{"formula": "CuNb3O8", "sg": "#2", "case": "temperature: 300", "xc": "Boltzmann equation in the hybrid HSE06", "average lattice thermal conductivity at 300 K from the Boltzmann transport equation (HSE06) [W m-1 K-1]": 6.53, "lattice thermal conductivity along the least conductive direction at 300 K (BTE, HSE06) [W m-1 K-1]": 3.16, "κL anisotropy (max/min) at 300 K from the HSE06 phonon BTE": 2.92, "mean relative phonon linewidth at 300 K (BTE, HSE06) [%]": 2.10, "fractional contribution of the wave-like channel to κph at T = 300 K (BTE, HSE06 force constants) [%]": 8.42}
{"formula": "CaTiTa3V2Co2Ru4Sb7", "sg": "#160", "case": "temperature: 300, grain: 100", "xc": "Boltzmann equation in the hybrid HSE06", "average lattice thermal conductivity at 300 K from the Boltzmann transport equation (HSE06) [W m-1 K-1]": 7.27, "lattice thermal conductivity along the least conductive direction at 300 K (BTE, HSE06) [W m-1 K-1]": 2.81, "κL anisotropy (max/min) at 300 K from the HSE06 phonon BTE": 3.39, "mean relative phonon linewidth at 300 K (BTE, HSE06) [%]": 0.59, "fractional contribution of the wave-like channel to κph at T = 300 K (BTE, HSE06 force constants) [%]": 2.55, "mean LTC in 100 nm grains at 300 K from Boltzmann transport calculations with the HSE06 hybrid functional [W m-1 K-1]": 4.61}
{"formula": "TlLaS2", "sg": "#166", "case": "temperature: 300", "xc": "Boltzmann equation in the hybrid HSE06", "average lattice thermal conductivity at 300 K from the Boltzmann transport equation (HSE06) [W m-1 K-1]": 1.14, "lattice thermal conductivity along the least conductive direction at 300 K (BTE, HSE06) [W m-1 K-1]": 0.57, "κL anisotropy (max/min) at 300 K from the HSE06 phonon BTE": 2.53, "mean relative phonon linewidth at 300 K (BTE, HSE06) [%]": 6.18, "fractional contribution of the wave-like channel to κph at T = 300 K (BTE, HSE06 force constants) [%]": 7.52}
{"formula": "Cu2CdGeSe2S2", "sg": "#5", "case": "temperature: 300", "xc": "Boltzmann equation in the hybrid HSE06", "average lattice thermal conductivity at 300 K from the Boltzmann transport equation (HSE06) [W m-1 K-1]": 3.92, "lattice thermal conductivity along the least conductive direction at 300 K (BTE, HSE06) [W m-1 K-1]": 3.67, "κL anisotropy (max/min) at 300 K from the HSE06 phonon BTE": 1.11, "mean relative phonon linewidth at 300 K (BTE, HSE06) [%]": 3.26, "fractional contribution of the wave-like channel to κph at T = 300 K (BTE, HSE06 force constants) [%]": 2.48}
{"formula": "LiGeBS4", "sg": "#82", "case": "temperature: 300, grain: 20", "xc": "Boltzmann equation in the hybrid HSE06", "average lattice thermal conductivity at 300 K from the Boltzmann transport equation (HSE06) [W m-1 K-1]": 12.23, "lattice thermal conductivity along the least conductive direction at 300 K (BTE, HSE06) [W m-1 K-1]": 11.29, "κL anisotropy (max/min) at 300 K from the HSE06 phonon BTE": 1.25, "mean relative phonon linewidth at 300 K (BTE, HSE06) [%]": 1.00, "fractional contribution of the wave-like channel to κph at T = 300 K (BTE, HSE06 force constants) [%]": 1.00, "isotropically averaged κph for 20 nm grains at 300 K at the HSE06 level [W m-1 K-1]": 3.2}
{"formula": "BaSr3Sc2Ga2O10", "sg": "P1", "case": "temperature: 300", "xc": "Boltzmann equation in the hybrid HSE06", "average lattice thermal conductivity at 300 K from the Boltzmann transport equation (HSE06) [W m-1 K-1]": 2.41, "lattice thermal conductivity along the least conductive direction at 300 K (BTE, HSE06) [W m-1 K-1]": 2.24, "κL anisotropy (max/min) at 300 K from the HSE06 phonon BTE": 1.13, "HSE06 average phonon linewidth-to-frequency ratio at 300 K [%]": 3.7, "fractional contribution of the wave-like channel to κph at T = 300 K (BTE, HSE06 force constants) [%]": 23.86}
{"formula": "Ge2SiN4", "sg": "#11", "case": "temperature: 300", "xc": "Boltzmann equation in the hybrid HSE06", "average lattice thermal conductivity at 300 K from the Boltzmann transport equation (HSE06) [W m-1 K-1]": 80.10, "smallest principal value of the lattice thermal conductivity tensor at 300 K (HSE06) [W m-1 K-1]": 47.4, "κL anisotropy (max/min) at 300 K from the HSE06 phonon BTE": 2.81, "mean relative phonon linewidth at 300 K (BTE, HSE06) [%]": 0.20, "fractional contribution of the wave-like channel to κph at T = 300 K (BTE, HSE06 force constants) [%]": 0.00}
{"formula": "2H delafossite CuAlO2", "case": "temperature: 300, grain: 20", "lab value": "CuAlO2 (delafossite, R-3m): thermal conductivity = 3.5 W/(m K) (298 K)", "xc": "Boltzmann equation in the hybrid HSE06", "average lattice thermal conductivity at 300 K from the Boltzmann transport equation (HSE06) [W m-1 K-1]": 60.64, "lattice thermal conductivity along the least conductive direction at 300 K (BTE, HSE06) [W m-1 K-1]": 51.23, "κL anisotropy (max/min) at 300 K from the HSE06 phonon BTE": 1.55, "mean relative phonon linewidth at 300 K (BTE, HSE06) [%]": 0.81, "fractional contribution of the wave-like channel to κph at T = 300 K (BTE, HSE06 force constants) [%]": 0.40, "isotropically averaged κph for 20 nm grains at 300 K at the HSE06 level [W m-1 K-1]": 16.1}
{"formula": "cubic perovskite BaSnO3", "case": "temperature: 300, grain: 20", "lab value": "thermal conductivity = 9.7 W/(m K) (polycrystal, 95% dense, 295 K, from thermal diffusivity and heat capacity)", "xc": "Boltzmann equation in the hybrid HSE06", "average lattice thermal conductivity at 300 K from the Boltzmann transport equation (HSE06) [W m-1 K-1]": 8.19, "lattice thermal conductivity along the least conductive direction at 300 K (BTE, HSE06) [W m-1 K-1]": 8.19, "κL anisotropy (max/min) at 300 K from the HSE06 phonon BTE": 1.00, "mean relative phonon linewidth at 300 K (BTE, HSE06) [%]": 2.39, "fractional contribution of the wave-like channel to κph at T = 300 K (BTE, HSE06 force constants) [%]": 3.64, "isotropically averaged κph for 20 nm grains at 300 K at the HSE06 level [W m-1 K-1]": 4.4}
{"formula": "RbAgCdTe2", "sg": "Pnma", "case": "temperature: 300", "xc": "Boltzmann equation in the hybrid HSE06+D3", "average lattice thermal conductivity at 300 K from the Boltzmann transport equation (HSE06) [W m-1 K-1]": 0.67, "lattice thermal conductivity along the least conductive direction at 300 K (BTE, HSE06) [W m-1 K-1]": 0.58, "κL anisotropy (max/min) at 300 K from the HSE06 phonon BTE": 1.31, "mean relative phonon linewidth at 300 K (BTE, HSE06) [%]": 4.91, "fractional contribution of the wave-like channel to κph at T = 300 K (BTE, HSE06 force constants) [%]": 18.92}
{"formula": "baddeleyite-type ScOF", "case": "temperature: 300", "xc": "Boltzmann equation in the hybrid HSE06", "average lattice thermal conductivity at 300 K from the Boltzmann transport equation (HSE06) [W m-1 K-1]": 7.21, "lattice thermal conductivity along the least conductive direction at 300 K (BTE, HSE06) [W m-1 K-1]": 5.72, "κL anisotropy (max/min) at 300 K from the HSE06 phonon BTE": 1.51, "mean relative phonon linewidth at 300 K (BTE, HSE06) [%]": 2.10, "fractional contribution of the wave-like channel to κph at T = 300 K (BTE, HSE06 force constants) [%]": 8.26}
{"formula": "LiNbO2", "sg": "#194", "case": "temperature: 300", "xc": "Boltzmann equation in the hybrid HSE06", "average lattice thermal conductivity at 300 K from the Boltzmann transport equation (HSE06) [W m-1 K-1]": 17.23, "smallest principal value of the lattice thermal conductivity tensor at 300 K (HSE06) [W m-1 K-1]": 4.70, "κL anisotropy (max/min) at 300 K from the HSE06 phonon BTE": 4.99, "mean relative phonon linewidth at 300 K (BTE, HSE06) [%]": 1.97, "fractional contribution of the wave-like channel to κph at T = 300 K (BTE, HSE06 force constants) [%]": 1.23}